CdMg₂Te₃ [#36], temperature: 300; HSE06 hybrid DFT; c-axis lattice thermal conductivity at 300 K from the Boltzmann transport equation with HSE06 5.82 W m-1 K-1
GeS₄Zn₂ [#82], temperature: 300; HSE06 hybrid DFT; c-axis lattice thermal conductivity at 300 K from the Boltzmann transport equation with HSE06 10.65 W m-1 K-1; κ_L enhancement of the isotopically pure crystal over natural abundance at 300 K in HSE06 4.34 %
C₃CoN₃Sr₃ [#176], temperature: 300; HSE06 hybrid DFT; c-axis lattice thermal conductivity at 300 K from the Boltzmann transport equation with HSE06 2.67 W m-1 K-1
K2NiF4-type Ba₂O₄Zr, temperature: 300; HSE06 hybrid DFT; c-axis lattice thermal conductivity at 300 K from the Boltzmann transport equation with HSE06 2.65 W m-1 K-1
CaSc4Si3O13 [P63], temperature: 300; HSE06 hybrid DFT; c-axis lattice thermal conductivity at 300 K from the Boltzmann transport equation with HSE06 4.77 W m-1 K-1
CdHgMg₂S₄ [#121], temperature: 300; HSE06 hybrid DFT; c-axis lattice thermal conductivity at 300 K from the Boltzmann transport equation with HSE06 2.94 W m-1 K-1
AlCdSSb [#31], temperature: 300, grain: 20; HSE06 hybrid DFT; c-axis lattice thermal conductivity at 300 K from the Boltzmann transport equation with HSE06 8.24 W m-1 K-1
MgGa10O16 [R3m], temperature: 300; HSE06 hybrid DFT; c-axis lattice thermal conductivity at 300 K from the Boltzmann transport equation with HSE06 13.13 W m-1 K-1
CaCdSe₄Zn₂ [#121], temperature: 300; HSE06 hybrid DFT; c-axis lattice thermal conductivity at 300 K from the Boltzmann transport equation with HSE06 3.04 W m-1 K-1
Ruddlesden–Popper O₇Sn₂Sr₃ [#36], temperature: 300; HSE06 hybrid DFT; c-axis lattice thermal conductivity at 300 K from the Boltzmann transport equation with HSE06 3.09 W m-1 K-1
CdTe₂Zn [#115], temperature: 300; HSE06 hybrid DFT; c-axis lattice thermal conductivity at 300 K from the Boltzmann transport equation with HSE06 5.88 W m-1 K-1 [experiment: Cd0.5Zn0.5Te (alloy, F-43m): thermal conductivity 2.473 W/(m K) (295 K, photopyroelectric diffusivity and effusivity)]
SeSi [#36], temperature: 300; HSE06+D3; c-axis lattice thermal conductivity at 300 K from the Boltzmann transport equation with HSE06 14.59 W m-1 K-1
double perovskite Ca₂O₆SbSc, temperature: 300; HSE06 hybrid DFT; c-axis lattice thermal conductivity at 300 K from the Boltzmann transport equation with HSE06 6.87 W m-1 K-1
Ag₂BeS₄Si [#82], temperature: 300; HSE06 hybrid DFT; c-axis lattice thermal conductivity at 300 K from the Boltzmann transport equation with HSE06 1.42 W m-1 K-1
AsCuGa₂Se₂ [#119], temperature: 300; HSE06 hybrid DFT; c-axis lattice thermal conductivity at 300 K from the Boltzmann transport equation with HSE06 6.21 W m-1 K-1
AsS₂Sb₂ [#12], temperature: 300; HSE06+D3; c-axis lattice thermal conductivity at 300 K from the Boltzmann transport equation with HSE06 0.75 W m-1 K-1
spinel O₄Sc₂Zn, temperature: 300; HSE06 hybrid DFT; c-axis lattice thermal conductivity at 300 K from the Boltzmann transport equation with HSE06 15.17 W m-1 K-1
Ca2Sn [Pnma], temperature: 300; HSE06 hybrid DFT; c-axis lattice thermal conductivity at 300 K from the Boltzmann transport equation with HSE06 1.37 W m-1 K-1
orthorhombic PdS₂, temperature: 300; HSE06+D3; c-axis lattice thermal conductivity at 300 K from the Boltzmann transport equation with HSE06 5.21 W m-1 K-1
Zn2TeS [I-42d], temperature: 300; HSE06 hybrid DFT; c-axis lattice thermal conductivity at 300 K from the Boltzmann transport equation with HSE06 13.94 W m-1 K-1
chalcopyrite As₂SiZn [#122], temperature: 300; HSE06 hybrid DFT; c-axis lattice thermal conductivity at 300 K from the Boltzmann transport equation with HSE06 20.76 W m-1 K-1 [experiment: thermal conductivity 14 W/(m K) (298 K)]
CuLiO [#139], temperature: 300; HSE06 hybrid DFT; c-axis lattice thermal conductivity at 300 K from the Boltzmann transport equation with HSE06 6.02 W m-1 K-1
AlNOZn [#156], temperature: 300; HSE06 hybrid DFT; c-axis lattice thermal conductivity at 300 K from the Boltzmann transport equation with HSE06 47.21 W m-1 K-1
HgZnS2 [R3m], temperature: 300; HSE06+D3; c-axis lattice thermal conductivity at 300 K from the Boltzmann transport equation with HSE06 2.03 W m-1 K-1
MgZn4O5 [Cm], temperature: 300; HSE06 hybrid DFT; c-axis lattice thermal conductivity at 300 K from the Boltzmann transport equation with HSE06 26.45 W m-1 K-1
Al₂Ge₂O₇ [#15], temperature: 300; HSE06 hybrid DFT; c-axis lattice thermal conductivity at 300 K from the Boltzmann transport equation with HSE06 12.38 W m-1 K-1
HgIn₂S₄ thiospinel, temperature: 300; HSE06 hybrid DFT; c-axis lattice thermal conductivity at 300 K from the Boltzmann transport equation with HSE06 1.90 W m-1 K-1
AlInMgS₄ [#91], temperature: 300; HSE06 hybrid DFT; c-axis lattice thermal conductivity at 300 K from the Boltzmann transport equation with HSE06 5.50 W m-1 K-1
CaS₂Se₂Y₂ [#10], temperature: 300; HSE06 hybrid DFT; c-axis lattice thermal conductivity at 300 K from the Boltzmann transport equation with HSE06 3.47 W m-1 K-1
marcasite-type As₂Ru [#58], temperature: 300; HSE06 hybrid DFT; c-axis lattice thermal conductivity at 300 K from the Boltzmann transport equation with HSE06 48.54 W m-1 K-1 [experiment: thermal conductivity 16 W/(m K) (polycrystal, 295 K, laser flash)]
AlO₆TeY [#149], temperature: 300; HSE06 hybrid DFT; c-axis lattice thermal conductivity at 300 K from the Boltzmann transport equation with HSE06 10.57 W m-1 K-1
Ba₃In₂O₆ [#139], temperature: 300; HSE06 hybrid DFT; c-axis lattice thermal conductivity at 300 K from the Boltzmann transport equation with HSE06 1.48 W m-1 K-1